- Mg2SeTe (P4/mmm): DFT (r2SCAN) computed energy band gap 1.3 eV
- ordered FeAl₁.₅Ga₀.₅ (C2), -0.5% equibiaxial strain in (001): MN15 computed energy band gap 2.0 eV
- Rb4RuO4 (C2/m): vdW-DF-cx computed energy band gap 0.3 eV
- Ta₃W₂Cu (P4/mmm): hybrid DFT (HSE06) computed energy band gap 0.0 eV
- IrNiCuAl₃ (P4mm): hybrid DFT (HSE06) computed energy band gap 0.0 eV
- LuSc₃S₄F₄ (I4mm): hybrid DFT (HSE06) computed energy band gap 1.7 eV
- strontium zinc oxide (R-3m), -1% equibiaxial strain in (10-10): DD-RSH-CAM+SOC computed energy band gap 5.6 eV [experiment: SrZnO2 (Pnma): band gap = 3.95 eV (nanostructure, optical absorption edge)]
- In4Co4BiSb3 (P-43m): DFT-PBEsol computed energy band gap 0.0 eV